Simulation summary

Al₂In₄P₃Sb₃ (space group P3m1) was studied in PBE+D3, where its cell volume per atom equals 28.8 Å3/atom.
Within MACE-MPA-0 (machine-learned potential), GeSi3O8 (space group C2) is found to have a cell volume per atom of 15.7 Å3/atom.
SnGe₃ (space group P6̄m2) (+1% (0001) biaxial strain) was studied in PBEsol, where its cell volume per atom equals 26.1 Å3/atom.
Within EAM (force field), NiPt₂Co (space group Cmmm) (+0.75% (100) biaxial strain) (remark: not the ground state) is found to have a cell volume per atom of 12.8 Å3/atom.
Within PET-OMat-S (machine-learned potential), Co₄NbTa (space group F4̄3m) (uniaxially strained by +1% along [001]) is found to have a cell volume per atom of 12.7 Å3/atom.
Within PET-OMAD-S (machine-learned potential), Al₃ScN₄ (space group Pm) is found to have a cell volume per atom of 11.3 Å3/atom.
In experiments on unstrained CaRb2H4 (I4/mmm), the volume is 21.43 Å³/atom (diffraction). CaRb₂H₄ (space group I4/mmm) (-2% (110) biaxial strain) was studied in PET-MAD-S 1.6 (machine-learned potential), where its cell volume per atom equals 20.5 Å3/atom.
In₄Se₃S (space group P3m1) was studied in r2SCAN+D4, where its cell volume per atom equals 29.1 Å3/atom.
TaTiC2 (space group R-3m) (+2.4% uniaxial strain along [1-100]) was studied in PET-OMAD-S (machine-learned potential), where its cell volume per atom equals 10.5 Å3/atom.
TiSiO₄ (space group Cc) was studied in PBE+U, where its cell volume per atom equals 19.6 Å3/atom.
Within PBEsol, Al₂Ga₂InN₅ (space group R3m) is found to have a cell volume per atom of 11.8 Å3/atom.
Ga₃P₂As (space group P3m1) was studied in PET-OMAD-S (machine-learned potential), where its cell volume per atom equals 20.9 Å3/atom.
Within LDA, Cd3Hg2Se5 (space group I-4m2) is found to have a cell volume per atom of 27.8 Å3/atom.
Nb₂Zr₃N₅ (space group R3̄m) was studied in PBEsol, where its cell volume per atom equals 11.2 Å3/atom.
zinc-blende GaSb (space group F-43m) was studied in PW91, where its cell volume per atom equals 30.0 Å3/atom.
Within PBE, Fe₂PdPt (space group Pmmm) is found to have a cell volume per atom of 13.9 Å3/atom.
CsSb₂ (space group Fd3̄m) was studied in r2SCAN, where its cell volume per atom equals 35.4 Å3/atom.
Fe3PtNi2 (space group C2/m) (+1% biaxial strain in the (001) plane) was studied in PBE, where its cell volume per atom equals 12.4 Å3/atom.
Within SevenNet-0 (machine-learned potential), CuW (space group R3̄m) is found to have a cell volume per atom of 14.7 Å3/atom.
ZnMgO₂ (space group P4̄m2) (-3% (001) biaxial strain) was studied in r2SCAN, where its cell volume per atom equals 11.6 Å3/atom.
Within PBE, FeAuSe₂ (space group R3m) is found to have a cell volume per atom of 24.0 Å3/atom.
Ge₂BiSb₃Te₈ (space group Cm) (at a pressure of 3 GPa) was studied in rev-vdW-DF2, where its cell volume per atom equals 29.9 Å3/atom.
WGeO₄ (space group Pnna) (-1% (010) biaxial strain) was studied in PET-OMAD-S (machine-learned potential), where its cell volume per atom equals 12.8 Å3/atom.
Within PBEsol, Bi₂Ag₃Cs₃ (space group P6̄m2) is found to have a cell volume per atom of 38.9 Å3/atom.
Within r2SCAN, Mg2GeSnO6 (space group Cc) (+1.5% biaxial strain in the (100) plane) is found to have a cell volume per atom of 13.0 Å3/atom.
Within PBE, Co₃Pd₃GeSi₂ (space group P6̄) (opposite spins on successive (0001) layers) is found to have a cell volume per atom of 13.0 Å3/atom.
Within SevenNet-l3i5 (machine-learned potential), Y₄O₃S₃ (space group P2/m) is found to have a cell volume per atom of 18.6 Å3/atom.
AgAuMg₆ (space group P4/mmm) (33% unlike-species pairs, P4/mmm ordering) was studied in EAM (force field), where its cell volume per atom equals 20.8 Å3/atom.
Within PBE, CoRu₅NbTa (space group Immm) (uniaxially strained by -1.5% along [100]) is found to have a cell volume per atom of 14.3 Å3/atom.
BeCdH₂F₂ (space group Cmmm) was studied in rev-vdW-DF2, where its cell volume per atom equals 12.3 Å3/atom.
Ti₂GeSi₃ (space group C2) was studied in PBE, where its cell volume per atom equals 14.7 Å3/atom.
Within PBE, HfS₂ (space group Fd3̄m) is found to have a cell volume per atom of 23.3 Å3/atom.